DFT results

At the PET-MAD-S 1.6+D3(BJ) (machine-learned potential) level, zircon-type LuVO4 [I41/amd] shows a volume of 12.6 Å³ per atom. Experiment gives it a volume of 12.80 Å³/atom (298 K, diffraction).
At the PBEsol level, monoclinic SnAlBa₂P [P2₁/m] shows a formation energy of -0.76 eV per atom.
According to Hartree-Fock, Y3InS6 [Cmc21] (-1.5% uniaxial strain along [100]) has a calculated smallest direct gap of 9.544 eV.
According to r2SCAN+rVV10, C5H6N2O5 [P-1] (+2.4% biaxial strain in the (001) plane, other dimensions held) has a hole mass (harmonic mean over directions) of 2.246 m_e.
According to mBJ, monoclinic HgCu₂SiSSe₃ [Cm] has a mean electron effective mass of 0.16 electron masses.
At the PBEsol level, Pt6AgAu [P4/mmm] (+3% biaxial strain in the (001) plane, other dimensions held) shows a density of states within about 0.2 eV of the Fermi level of 1.002 states/eV per atom and a mean in-plane stress, positive in tension of 12.88 GPa.
At the MS2 level, hexagonal SnIn [P6̄m2] shows a density of states within about 0.2 eV of the Fermi level of 0.530 states/eV per atom.
At the SevenNet-l3i5 (machine-learned potential) level, orthorhombic AlCaNO [Pca2₁] shows a formation energy of -2.10 eV per atom.
According to WC, Ag4Au5Cu [P2/m] has a calculated band gap of 0.00 eV.
At the PBEsol level, cubic GaIrTiSr [F4̄3m] shows a volume of 17.5 Å³ per atom.
According to HSE06, triclinic Ta₆S [P1̄] has a density of states within about 0.4 eV of the Fermi level of 0.428 states/eV per atom.
According to r2SCAN+SOC, monoclinic ZnAu₅Ag₄ [P2/m] (+1% uniaxial deformation along [100], cell otherwise fixed) has a calculated band gap of 0.00 eV.
At the r2SCAN level, palmierite-type Nb₂Ba₃O₈ ((0001) biaxial strain, ε = +1%) shows a hole mass (harmonic mean over directions) of 1.866 m_e, an energy relative to the unstrained cell of 0.790 meV/atom and a mean in-plane stress, positive in tension of 0.966 GPa.
At the MACE-MPA-0 (machine-learned potential) level, CrAgNi2 [F222] shows an elastic Debye temperature of 348.9 K.
According to HSE06, rhombohedral SnPb₄Se₂Te₃ [R3m] has a lattice constant a of 4.483 Å, a lattice constant c of 54.91 Å, a density of 7.757 g/cm³, a mean distance to the nearest neighbour of 3.137 Å, a shortest distance from Se to its first shell of neighbours of 3.076 Å and a longest distance from Se to its first shell of neighbours of 3.136 Å.
At the MN15-L level, rhombohedral CIN [R3m] (at 1 GPa) shows a hole mass (harmonic mean over directions) of 2.032 m_e.
At the HSE06 level, orthorhombic PtSnS₄ [Imma] (same cell size and shape as SnPtSe₄) shows a calculated smallest direct gap of 2.025 eV.
According to SevenNet-l3i5 (machine-learned potential), monoclinic SnMg₆Ba₂Si₂ [Cm] has a lowest optical phonon at the zone centre (negative if imaginary) of 43.70 cm⁻¹.
According to PBEsol, orthorhombic SnCu₂Te₃ [Imm2] ((010) biaxial strain, ε = +1%) has a volume of 28.3 Å³ per atom.
At the r2SCAN level, rhombohedral MoTi₂ZrN₄ [R3m] ((0001) biaxial strain, ε = -1.5%) shows a volume of 10.1 Å³ per atom.
According to LDA, hexagonal MnI₃ [P6₃/mcm] (spin spiral with a rotation angle of 90°) has a largest spin moment on one atom of 3.626 μB and an energy relative to the parallel start of 12.36 meV per Mn atom.
According to HSE06, orthorhombic ordered Cs₀.₅Rb₀.₅CdSb₀.₅As₀.₅ [Imm2] has a calculated band gap of 0.48 eV.
According to HSE06, BaMgPH [P4/nmm] has a calculated band gap of 2.24 eV.
At the rev-vdW-DF2 level, triclinic C₂₂H₁₂N₂O₂S [P1̄] (at 4 GPa) shows a hole mass (harmonic mean over directions) of 2.821 m_e.
According to PBEsol, Pt7Ge3Si [P-6m2] has a density of states within about 0.4 eV of the Fermi level of 0.407 states/eV per atom.
According to r2SCAN, monoclinic In₂Ag₆Ni₃ [C2/m] has a calculated band gap of 0.00 eV.
According to HSE06+D3(BJ), monoclinic Mo₂NbS₃Se₃ [Cm] has a density of states within about 0.2 eV of the Fermi level of 0.252 states/eV per atom.
At the SevenNet-0 (machine-learned potential) level, hexagonal Al₃NiCoIrZr₃ [P6̄2c] shows a transverse speed of sound in a polycrystal of 1.703 km/s and an elastic Debye temperature of 225.8 K.
According to MS1, orthorhombic Ir₂MgN₆ [Cmmm] has a calculated band gap of 0.00 eV.
At the HSE06+D3 level, monoclinic C₆H₉NO₄S [P2₁/c] shows a volume of 9.5 Å³ per atom. As measured, C6H9NO4S (P21/c) has a volume of 9.61 Å³/atom (163 K, diffraction).
According to PBEsol, tetragonal B₄N₂AsSb [P4̄m2] (remark: doubtful) has a reflectance at 589 nm of 24.31 % and a refractive index at 589 nm of 2.861.
At the PBEsol level, rhombohedral FeV₃Nb₂ [R3̄m] ((0001) biaxial strain, ε = -0.8%) shows a volume of 14.1 Å³ per atom.